Simulation summary

27R-SiC ([0001] axis strained uniaxially by +2%) was studied in DFT-r2SCAN, where its mean atomic volume equals 11 Å³/atom. Measurements on unstrained SiC (27-layer polytype, R3m) find a volume of 10.34 Å³/atom (diffraction).

Within DFT-r2SCAN, tetragonal CGe₁₃ [I4̄m2] is found to have a volumetric mass density of 5.372 g/cm3, an average nearest-neighbor distance of 2.380 angstrom, a lattice constant a of 3.905 angstrom, a unit-cell edge length c of 38.77 angstrom and an average C-site bond length (4 nearest neighbors) of 2.208 angstrom.